First-principles data

revPBE gives Sn2SeS in Pmc21 a calculated band gap of 0.61 eV.
HSE06@PBE gives HfSSe in P3m1 a calculated band gap of 1.35 eV.
HSE06@PBE gives a freestanding sheet of WSeTe (two monolayers stacked with a 180° twist, tellurium above selenium) a calculated band gap of 1.32 eV.
PBE0@PBE gives Mg2ZnCdO4 in P-4m2 (superlattice with a 2 + 2 repeat) a calculated band gap of 3.65 eV.
PW91 gives HfZrGeSiS2 in P-4m2 (superlattice with a 2 + 2 repeat) a calculated band gap of 0.00 eV.
HSE06@PBE predicts that InGaSeS in Pm (superlattice with a 3 + 3 repeat) (remark: doubtful: the k-points may have missed a band edge, or a crossing of bands) has a calculated band gap of 1.75 eV.
DFT-PBEsol gives K2ClBr in R-3m a calculated band gap of 4.73 eV.
DFT-HSE06 predicts that Sc2InGaAl2N6 in P4mm (superlattice with a 1 + 1 repeat) has a calculated band gap of 1.66 eV.
HSEsol gives a freestanding sheet of GeSb2STe3 (bilayer, 180° twist, Te on top of Te) (remark: doubtful: the step to a band edge, which was taken from another method's bands, may not hold here) a calculated band gap of 0.00 eV.
MS2 gives chalcopyrite AISe a calculated band gap of 0.24 eV. In the lab, it shows a band gap of 1.2 eV (powder, optical band gap).
DFT-HSE06 predicts that a freestanding sheet of InGaS2 (bilayer, 180° twist, S on top of S) has a calculated band gap of 2.59 eV.
DFT-HSE06 predicts that AlGaCO in R3m (superlattice with a 1 + 1 repeat) has a calculated band gap of 0.00 eV.
DFT (LDA) gives InScGaAlO6 in R3 (superlattice with a 1 + 1 repeat) a calculated band gap of 3.40 eV.
DFT-PBE predicts that MnFe2Ni in Pmmm has a calculated band gap of 0.00 eV.
HSE06@PBE gives a sheet of AsSbSe2Te (two layers, parallel, Se over As) a calculated band gap of 0.87 eV.
DFT-r2SCAN predicts that La2ScAlO6 in P4/mmm (superlattice with a 1 + 1 repeat) has a calculated band gap of 3.43 eV.